{"compound": "TeAsI", "space_group": "P21/m", "method": "PBEsol+D3(BJ)", "computed lowest direct bandgap [eV]": 0.910}
{"compound": "Si3Bi4", "space_group": "#215", "system": "at a pressure of 2 GPa", "method": "hybrid DFT (HSE06)", "computed lowest direct bandgap [eV]": 0.446}
{"compound": "Ag3CuY4Te8", "space_group": "P-4", "system": "on the lattice of Ag3CuIn4Te8", "method": "hybrid DFT (HSE06)", "computed lowest direct bandgap [eV]": 2.349}
{"compound": "CdZn5Se2Te4", "space_group": "P3m1", "method": "hybrid DFT (HSE06)", "computed lowest direct bandgap [eV]": 1.193, "direction-averaged hole mass m_h (harmonic mean) [m_0]": 0.358}
{"compound": "C12Cl8N4Se2", "space_group": "#12", "method": "rVV10", "computed lowest direct bandgap [eV]": 0.290}
{"compound": "InSe (indium selenide)", "space_group": "#12", "system": "+1% strain applied along the [100] axis", "method": "HISS", "computed lowest direct bandgap [eV]": 2.306, "lab value": "unstrained InSe (rhombohedral, R3m): smallest direct gap = 1.35 eV"}
{"compound": "reidite (ZrSiO4)", "space_group": "#88", "system": "at a pressure of 16 GPa", "method": "WC", "computed lowest direct bandgap [eV]": 4.387}
{"compound": "Ge2Zn2SeTe3", "space_group": "#156", "method": "hybrid DFT (HSE06)", "computed lowest direct bandgap [eV]": 0.544}
{"compound": "Mg2InSbO6", "space_group": "R3", "system": "+1% uniaxial strain along [0001]", "method": "hybrid DFT (HSE06)", "computed lowest direct bandgap [eV]": 4.145, "median energy of optical excitations [eV]": 11.33, "strain-induced change in total energy [meV atom⁻¹]": 0.737, "uniaxial stress (tension positive) [GPa]": 2.283}
{"compound": "chalcopyrite MgSiAs2", "space_group": "#122", "system": "(100) plane strained biaxially by -3%", "method": "SCAN", "computed lowest direct bandgap [eV]": 1.288, "lab value": "unstrained MgSiAs2 (I-42d): optical gap = 1.83 eV (at an unstated temperature)"}
{"compound": "RbNaAg2Se2 (rubidium sodium silver selenide)", "space_group": "#12", "method": "GW (G₀W₀@r2SCAN)", "computed lowest direct bandgap [eV]": 3.740}
{"compound": "zinc-blende PbTe", "method": "hybrid DFT (HSE06)", "computed lowest direct bandgap [eV]": 1.604, "lab value": "PbTe (rocksalt, Fm-3m): smallest direct gap = 0.32 eV (300 K, direct)"}
{"compound": "Sc2In3AlN6 (scandium indium aluminum nitride)", "space_group": "#156", "system": "(0001) plane strained biaxially by +3.6%", "method": "AK13", "computed lowest direct bandgap [eV]": 1.793}
{"compound": "GaY3Se4S2", "space_group": "#1", "system": "(001) plane strained biaxially by +3.6%", "method": "DFT (PBEsol)", "computed lowest direct bandgap [eV]": 1.482}
{"compound": "Hf2TiSe6 (hafnium titanium selenide)", "space_group": "#12", "system": "-0.5% strain applied along the [010] axis", "method": "r2SCAN+D3(BJ)", "computed lowest direct bandgap [eV]": 0.233}
{"compound": "C10H6O6", "space_group": "#15", "system": "at a pressure of 1.5 GPa", "method": "DFT (LDA)", "computed lowest direct bandgap [eV]": 2.367}
{"compound": "Pb2Sn2SSe3", "space_group": "#156", "method": "PBE0", "computed lowest direct bandgap [eV]": 2.056}
{"compound": "Ga5InAsSb5", "space_group": "#156", "system": "at the lattice parameters of InAl5AsSb5", "method": "hybrid DFT (HSE06)", "computed lowest direct bandgap [eV]": 0.490}
{"compound": "BiAlBr6 (bismuth aluminum bromide)", "space_group": "#148", "method": "DD-r2SCANH", "computed lowest direct bandgap [eV]": 3.945, "median energy of optical excitations [eV]": 6.413}
{"compound": "Se2S", "space_group": "#1", "system": "(001) plane strained biaxially by -2.4%", "method": "N12-SX", "computed lowest direct bandgap [eV]": 2.448, "direction-averaged hole mass m_h (harmonic mean) [m_0]": 1.409}
{"compound": "K3CuS2", "space_group": "I41/amd", "method": "hybrid DFT (HSE06)", "computed lowest direct bandgap [eV]": 3.346}
{"compound": "C6H8N2O3", "space_group": "#15", "system": "at a pressure of 6 GPa", "method": "rev-vdW-DF2", "computed lowest direct bandgap [eV]": 2.934}
{"compound": "NaSrRhF6", "space_group": "P312", "system": "+1.6% biaxial strain in the (0001) plane", "method": "AM05", "computed lowest direct bandgap [eV]": 2.017}
{"compound": "AlInB2As4", "space_group": "#121", "method": "DFT (PBEsol)", "computed lowest direct bandgap [eV]": 0.330}